Computed values

La2AlGa (Pm)
functional: PBEsol
theoretical density: 5.709 g/cm^3
mean nearest-neighbour (NN) spacing: 2.899 Å
avg. distance from Ga to its 2 NNs: 2.582 Å
avg. distance from Al to its 2 NNs: 2.582 Å

triclinic Be2SiGeP3Sb (P1, no. 1)
functional: MACE-MPA-0 (machine-learned potential)
G_VRH: 42.48 GPa
Hill-averaged Young's modulus: 107.4 GPa
highest phonon frequency at q = 0 for the cell used in the calculation: 525.1 cm^-1
Be2Ge2P3Sb–Be2Si2P3Sb mixing energy (C2 endmembers as reference): -4.564 meV/atom
VRH Poisson's ratio: 0.265
longitudinal wave velocity of the polycrystalline aggregate: 6.034 km/s

orthorhombic strontium indium gallium selenide (SrInGaSe4) (I222, no. 23)
functional: r2SCAN
avg. distance from Ga to its 4 NNs: 2.430 Å

trigonal calcium silver selenide (CaAg2Se2) (P-3m1, no. 164)
functional: vdW-DF-C09
atomic volume: 23 Å³ per atom

SrB2SiO6 (R-3)
functional: PBEsol
B0: 138 GPa

orthorhombic NaMg2InSe2S2 (Fmm2, no. 42)
functional: PET-OMAD-S (machine-learned potential)
B0: 42 GPa

rhombohedral Sr-Au-Sn compound Sr2Au3Sn (R-3m, no. 166)
functional: r2SCAN
bulk resistivity at room temperature: 23 μΩ·cm

K3Bi3TeS2Se3 (Cm)
functional: PET-MAD-S 1.6 (machine-learned potential)
formation energy per atom: -0.9 eV/atom

orthorhombic BaTiO3
functional: r2SCAN
lattice parameter a: 3.964 Å
length of lattice vector b: 5.715 Å
lattice parameter c: 5.747 Å
theoretical density: 5.949 g/cm^3
mean nearest-neighbour (NN) spacing: 2.064 Å
measured: a = 3.99, b = 5.669, c = 5.682 Å (diffraction, on the paper's own axes); BaTiO3 (P4mm): density 5.9 g/cm³ (single crystal, given as specific gravity)

Ag4Cu2Ga (I4/mmm)
functional: LDA
remark: doubtful: it includes the strain energy of another functional's geometry
formation energy per atom: 0.1 eV/atom

Al5Bi2AsSe3 (Pmm2)
functional: PBEsol
B0: 33 GPa

CeCuGe (P63/mmc), -1.6% biaxial strain in the (0001) plane
functional: HSE06
DOS near EF (about ±0.2 eV): 0.180 states/eV per atom
spin polarization near the Fermi level: 49.38 %
largest atomic spin magnetic moment: 0.997 μ_B
energy difference ΔE with respect to the unstrained lattice: 6.834 meV/atom
average in-plane stress (tensile positive): -3.213 GPa
measured: unstrained CeCuGe (P63/mmc): ordered moment 1.11 μB (for Ce, 1.5 K, neutron powder diffraction)